half-Heusler IrMnSb, -1.2% strain applied along the [001] axis
functional: TPSS
DOS within ~0.2 eV of E_F: 0.481 states/eV per atom
Fermi velocity averaged over the Fermi surface: 4.236 10⁵ m/s
spin polarization P close to the Fermi level: 47.25 %
highest spin moment of any atom: 3.258 μ_B

D022-TiGa3, (100) biaxial strain, ε = +0.8%
functional: DFT (PBEsol)
DOS within ~0.2 eV of E_F: 0.351 states/eV per atom
Fermi velocity averaged over the Fermi surface: 5.618 10⁵ m/s
E_strain: 0.851 meV per atom

ZnSnPSb (#25)
functional: r2SCAN+D3(BJ)
DOS within ~0.2 eV of E_F: 0.054 states/eV per atom

GeTe (#194)
functional: DFT (PBEsol)
DOS within ~0.2 eV of E_F: 0.161 states/eV per atom
Fermi velocity averaged over the Fermi surface: 6.793 10⁵ m/s
Voigt–Reuss–Hill shear modulus: 30.31 GPa
Young's modulus E in the Hill approximation: 76.58 GPa
total-energy difference E − E_R3m: 66.52 meV per atom
measured: GeTe (R3m): shear modulus 23.4 GPa (ultrasonic pulse-echo time of flight), Young's modulus 50.9 GPa (resonant ultrasound spectroscopy at room temperature)

Ru3Pd2Ge2Si3 (#65), pressure: 3 GPa
functional: DFT (r2SCAN)
remark: doubtful
DOS within ~0.2 eV of E_F: 0.277 states/eV per atom

magnesium tin arsenide MgSnAs2 (#160), +1.5% strain along the [11-20] axis, no transverse cell relaxation
functional: DFT (PBEsol)
remark: doubtful: the k-mesh, or the interpolation on it, may be too coarse
DOS within ~0.2 eV of E_F: 0.083 states/eV per atom

Si7C (#38), (001) biaxial strain, ε = -1.2%
functional: GFN1-xTB (tight binding)
DOS within ~0.2 eV of E_F: 0.131 states/eV per atom
E_strain: 2.406 meV per atom
mean in-plane stress (negative in compression): -1.733 GPa

hafnium zirconium titanium nitride HfZrTiN3 (#156), +1% strain along the [0001] axis, no transverse cell relaxation
functional: rev-vdW-DF2
DOS within ~0.2 eV of E_F: 0.359 states/eV per atom

rhombohedral Sb (#166), pressure: 1.5 GPa
functional: LDA (VWN)
remark: doubtful: the k-mesh, or the interpolation on it, may be too coarse
DOS within ~0.2 eV of E_F: 0.083 states/eV per atom

nickel silver silicide NiAgSi4 (#123), pressure: 6 GPa
functional: revTPSS
remark: doubtful
DOS within ~0.2 eV of E_F: 0.378 states/eV per atom

FeCoPtNi intermetallic (#47), +2% strain along the [010] axis, no transverse cell relaxation
functional: DFT (PBEsol)
DOS within ~0.2 eV of E_F: 0.728 states/eV per atom
spin polarization P close to the Fermi level: -45.39 %
highest spin moment of any atom: 2.868 μ_B
applied uniaxial stress (σ > 0 for tension): 6.248 GPa

manganese iron telluride MnFeTe2 (#164), under biaxial strain of +1% in the (0001) plane, other dimensions fixed
functional: DFT (PBE)
DOS within ~0.2 eV of E_F: 0.534 states/eV per atom
spin polarization P close to the Fermi level: 21.43 %
highest spin moment of any atom: 3.381 μ_B

yttrium scandium iron antimonide Y3Sc3FeSb2 (#38)
functional: BLYP
DOS within ~0.2 eV of E_F: 1.103 states/eV per atom

Ge2VSbTe5 (P3m1), +1.6% biaxial strain in the (0001) plane
functional: revPBE
DOS within ~0.2 eV of E_F: 0.434 states/eV per atom
spin polarization P close to the Fermi level: 88.22 %
highest spin moment of any atom: 2.185 μ_B

Bi2Sb2P3I3 (Cm), +1% biaxial strain in the (001) plane
functional: optB86b-vdW
DOS within ~0.2 eV of E_F: 0.350 states/eV per atom

fcc Ag, pressure: 12 GPa
functional: DFT (r2SCAN)
DOS within ~0.2 eV of E_F: 0.242 states/eV per atom
Fermi velocity averaged over the Fermi surface: 15.19 10⁵ m/s